## zinc-blende BP (F-43m), -4.5% biaxial strain in the (111) plane, other dimensions held
GW (G0W0 from PBEsol) results
calculated band gap Eg: 1.36 eV
expt.: unstrained BP (zincblende, F-43m): band gap = 2.1 eV (300 K)

## niobium phosphide (NbP) (I4_1md)
TASK results
calculated band gap Eg: 0.00 eV
expt.: band gap = 0 eV (non-centrosymmetric tetragonal, metallic, no gap)